Benchmark for CuInSe2 (I-42d)

Lattice thermal conductivity at 300 K
- calculated, Boltzmann equation in PET-MAD, on a structure that the potential relaxed and DFT didn't, by the Boltzmann equation in a learned potential: 5.97 W/(m K)
- lab: 4.6 W/(m K) (thermal conductivity, 300 K)